| compound | symmetry | system | functional | remark | result | experiment |
|---|---|---|---|---|---|---|
| orthorhombic C3Ge2Si3 | Fmm2 | (110) surface, 9.5 Å thick film | GGA-PBEsol | - | surface energy 1.74 J/m^2 | - |
| orthorhombic AgCuGa4Li2S8 | Amm2 | - | GGA-PBEsol | - | LiCuGa2S4–LiAgGa2S4 mixing energy (I-42m endmembers as reference) 4.998 meV per atom | - |
| rhombohedral AlLiS2 | R3m | - | GGA-PBE | - | cell length a 3.796 Å; lattice constant c 19.48 Å; crystal density 2.008 g/cm3; average distance from each atom to its closest neighbor 2.247 Å; shortest interatomic distance 2.139 Å | - |
| InGaAl2P2N2 | Pm | - | GGA-PBEsol | doubtful: it includes the strain energy of another functional's geometry | E_form -0.39 eV per atom | - |
| monoclinic Cd2O8Sn3 | C2/m | - | r²SCAN | - | calculated direct gap Eg,dir 1.833 eV | - |
| Mo3Sb7 | Im-3m | Cd substituting for Sb (7-fold site), 7.14% Cd | r²SCAN | doubtful: the average over energy may be far from the value at the Fermi level itself, and can even change the other way | DOS within ~0.4 eV of EF 0.559 states/eV per atom | - |
| monoclinic ordered PbS0.2Se0.4Te0.4 | Cm | Sb_Te center (site 1 of 2), 1 out of 6 | MACE-MPA-0 (machine-learned potential) | - | energy of substitution 1.27 eV | - |
| Ir4Cd | R-3m | (10-11) surface, 4.7 Å film | r²SCAN | - | surface energy 2.19 J/m^2 | - |
| trigonal AsIn3P2 | P3m1 | - | SevenNet-l3i5 (machine-learned potential) | - | atomic volume 27.5 Å³ per atom | - |
| ordered In0.5Ga0.5Se | - | neutral V_Ga center in a sheet, periodic cell with 32 atoms | GGA-PBE | - | total spin moment per cell 0.966 μ_B; maximum spin magnetic moment on a single atom 0.028 μ_B | - |
| tetragonal InLiTe2 | P4/mmm | - | PW91 | doubtful | DOS within ~0.4 eV of EF 0.463 states/eV per atom | - |
| monoclinic N5Sc3Y2 | C2/m | neutral V_N center (next to 2 Sc and 4 Y), 30-atom supercell, referenced to the pure elements | GGA-PBEsol | - | formation enthalpy 3.32 eV | - |
| tetragonal ordered PtNiGe0.5Si1.5 | P4mm | Co_Si center (next to 4 Ge, 5 Ni and 1 Pt), -2% biaxial strain in the (001) plane, 1/12 doping | GGA-PBE | - | DOS within ~0.4 eV of EF 0.308 states/eV per atom; spin polarization near the Fermi level -23.51 %; total spin moment per cell 1.791 μ_B; maximum spin magnetic moment on a single atom 1.462 μ_B | - |
| rhombohedral BiTe2Tl | R-3m | (11-20) surface, 9.0 Å thick film | GGA-PBEsol | - | electron affinity (EA) 3.91 eV | - |
| diamond-cubic Ge | - | - | GGA-PBE | - | atomic volume 24.0 Å³ per atom | volume = 22.63 Å³/atom (diffraction) |
| trigonal ordered W0.5Mo0.5Se0.5Te1.5 | P3m1 | neutral V_Te center (site 1 of 3), 24-atom supercell, referenced to the pure elements | SCAN | doubtful: it includes the strain energy of another functional's geometry | formation enthalpy 2.54 eV | - |
| ilmenite MgO3Sn | - | - | rigid-ion Morse (force field) | - | atomic volume 11.5 Å³ per atom | - |
| monoclinic ordered In0.375Ga0.625Sb | Pm | neutral V_Ga center (site 3 of 5), 32-atom supercell, referenced to the pure elements | MACE-MPA-0 (machine-learned potential) | - | formation enthalpy 1.26 eV | - |
| CaPd2Si2 | I4/mmm | Ge substituting for Si, 1 in 10 | WC | doubtful: it includes the strain energy of another functional's geometry | energy of substitution 0.22 eV | - |
| cubic CTi2 | Fd-3m | (001) surface, 4.3 Å thick film | GGA-PBEsol | - | average distance from each atom to its closest neighbor 2.077 Å; geometric slab thickness excluding atomic radii 2.302 Å; shortest interatomic distance 2.068 Å | - |
| rhombohedral ordered In0.6Ga0.4Sb | R3m | - | GGA-PBE | doubtful | DOS within ~0.4 eV of EF 0.056 states/eV per atom | - |
| rhombohedral Al3LuO6 | R3 | Hg_Lu center, 1 out of 4 | GGA-PBE | - | calculated widest gap in the density of states around EF 3.445 eV; calculated electronic gap between occupied and empty levels 0.000 eV | - |
| trigonal ordered W0.5Mo0.5S1.5Se0.5 | P3m1 | Fe_Mo center, 1 out of 4 | PBE+D3(BJ) | - | energy of substitution 2.83 eV | - |
| rhombohedral Ga2Li3 | R-3m | (10-11) surface, 10.9 Å thick film | GGA-PBEsol | - | calculated band gap 0.00 eV | - |